Computed values

| compound | space group | case | method | remark | result | experiment |
|---|---|---|---|---|---|---|
| Pb4TeSe3 | Pm-3m | - | DFT (LDA) | - | atomic volume 29.5 Å3/atom | - |
| TiHfCN | P4/mmm | - | DFT-r2SCAN | - | E_f -1.53 eV/atom | - |
| griceite (LiF) | - | +1% [001] uniaxial strain | DFT-PBE | - | atomic volume 8.6 Å3/atom | unstrained LiF (Fm-3m): volume 8.17 Å³/atom (diffraction) |
| B2 RuAl | Pm-3m | - | DFT-PBE | without LO-TO splitting | highest optical phonon frequency at Γ 314 1/cm | - |